Computed values

cubic Ga₄N₃P (P-43m) by DFT-HSE06 => computed band gap 0.71 eV
tetragonal Ti₃Nb₃C₄N₂ (P4mm) by DFT-r2SCAN => ρ 6.538 g cm⁻³, avg. NN distance rNN 2.170 angstrom, unit-cell parameter a 3.103 angstrom, lattice constant c 13.15 angstrom, Nb-site bond length averaged over the 6 nearest neighbours 2.193 angstrom
cubic thorium dioxide, ε_[111] = -1.5%, uniaxial by DFT-HSE06 => computed band gap 6.16 eV [observed: unstrained ThO2 (fluorite, Fm-3m): band gap 6.0 eV]
cubic CaThF₆ (Fm-3m) by r2SCAN+D3(BJ) => electron effective mass 0.66 m0
rhombohedral RbLaSeTe (R3m) by DFT (LDA) => computed smallest direct gap 2.000 eV
tetragonal Y₄Cu₄O₄SSe₃ (P4mm) by DFT-r2SCAN => electron effective mass 0.30 m0
orthorhombic NaCuSe (Cmcm), under an applied pressure of 4 GPa by DFT-r2SCAN (remark: without LO-TO splitting) => highest-frequency Γ mode without LO–TO splitting 323 cm^-1
Mn3ZnS2Te2 (R3m), on the lattice of Cd3ZnS2Te2 by N12 => density of states N(E) averaged over approximately EF ± 0.2 eV 0.466 states/eV per atom, spin polarisation near the Fermi level -71.31 %, maximum spin magnetic moment on a single atom 4.345 μB
tetragonal Sr₄SnP (P4/mmm) by HSE12+SOC => computed band gap 0.00 eV
monoclinic KRuO₃ (P2₁/m) by DFT-r2SCAN => density of states N(E) averaged over approximately EF ± 0.2 eV 0.329 states/eV per atom, spin polarisation near the Fermi level 99.96 %, maximum spin magnetic moment on a single atom 0.493 μB
trigonal Cd₃Hg₃Se₅Te (P3m1), -1% isotropic strain within the (10-10) plane by DFT-PBEsol => average volume per atom 29.2 Å3/atom
rock-salt zinc oxide, ε_[111] = -0.5%, uniaxial by DFT-r2SCAN => average volume per atom 9.7 Å3/atom [observed: unstrained ZnO (P63mc): volume 11.90 Å³/atom (293 K, diffraction)]
tetragonal ZnTa₂S₆ (P4₂/mnm) by DFT-PBEsol (remark: without LO-TO splitting) => highest-frequency Γ mode without LO–TO splitting 438 cm^-1
Na2SnCd2Te4 (C2/m) by DFT-PBEsol => average volume per atom 30.8 Å3/atom
hexagonal MnSe₂ (manganese diselenide) (P6₃/mmc) by SCAN (remark: not the ground state; doubtful) => density of states N(E) averaged over approximately EF ± 0.2 eV 0.310 states/eV per atom
cubic Mg₆Si₂N (Fm-3m) by DFT-r2SCAN => average volume per atom 16.7 Å3/atom
rhombohedral Ag₂PbGeCl₆ (R3) by SevenNet-0 (machine-learned potential) => enthalpy of formation -0.84 eV per atom
La2PdAl6 (P-3m1) by rSCAN (remark: doubtful: it includes the strain energy of another functional's geometry) => enthalpy of formation -0.57 eV per atom
tetragonal ordered RbLiSe₀.₅Te₀.₅ (P4mm) by DFT-PBEsol (remark: doubtful) => hole effective mass (harmonic mean over directions) 0.796 m0
tetragonal VGeSi (I4mm) by rev-vdW-DF2 => density of states N(E) averaged over approximately EF ± 0.2 eV 0.442 states/eV per atom, mean magnitude of the group velocity on the Fermi surface 4.726 10⁵ m/s
InAl4Sb5 (I-4m2), -1.6% biaxial strain in the (001) plane by DFT-PBEsol => lowest optical phonon frequency at Γ (imaginary shown as negative) 37.50 cm^-1
wolframite-type nickel molybdate, +2% biaxial strain parallel to (010), zero out-of-plane strain by MACE-MPA-0 (machine-learned potential) (remark: not the ground state; without LO-TO splitting) => highest-frequency Γ mode without LO–TO splitting 772 cm^-1 [observed: unstrained NiMoO4 (P2/c): highest zone-centre phonon 852 cm⁻¹ (polycrystal, 295 K, Raman spectroscopy)]
tetragonal Hf₃Sc₂Zn (P4/mmm) by vdW-DF3-opt2 => computed band gap 0.00 eV
MgYCu2 (P4/mmm) by DFT-HSE06 (remark: doubtful: it includes the strain energy of another functional's geometry) => enthalpy of formation -0.13 eV per atom
orthorhombic ordered Ta₁.₅Nb₀.₅Rh₂In (Amm2) by rev-vdW-DF2 => density of states N(E) averaged over approximately EF ± 0.2 eV 0.761 states/eV per atom
trigonal ordered TiS₀.₄Se₁.₂Te₀.₄ (P3m1), +2% isotropic strain within the (0001) plane by DFT (LDA) => average volume per atom 21.3 Å3/atom
BaLaIn2 (P4/mmm) by PET-OMAD-S (machine-learned potential) => lowest optical phonon frequency at Γ (imaginary shown as negative) 61.95 cm^-1
rhombohedral lanthanum aluminate (R-3c), -1.5% isotropic strain within the (0001) plane by MACE-MPA-0 (machine-learned potential) => strain energy per atom 6.733 meV per atom, average in-plane stress (tensile positive) -6.543 GPa
InP (indium phosphide), shear strain of +2.4% between the [110] and [001] directions by DD-RSH-CAM => computed band gap 1.27 eV [observed: unstrained InP (cubic (-43m), F-43m): band gap 1.35 eV]
orthorhombic La₂AlTe (Cmcm) by PET-MAD-S 1.6 (machine-learned potential) => lowest optical phonon frequency at Γ (imaginary shown as negative) 36.07 cm^-1
Ge (germanium) by DFT-r2SCAN => unit-cell parameter a 5.675 angstrom, ρ 5.279 g cm⁻³, avg. NN distance rNN 2.457 angstrom, shortest interatomic distance involving Ge 2.457 angstrom [observed: a = 5.658 Å (298 K), density 5.3267 g/cm³ (diamond, 300 K)]
FrK3Br4 (Cmmm) by DFT-HSE06 => ρ 3.333 g cm⁻³, avg. NN distance rNN 3.379 angstrom, unit-cell parameter a 9.793 angstrom, lattice parameter b 13.81 angstrom, lattice constant c 4.862 angstrom, K-site bond length averaged over the 6 nearest neighbours 3.405 angstrom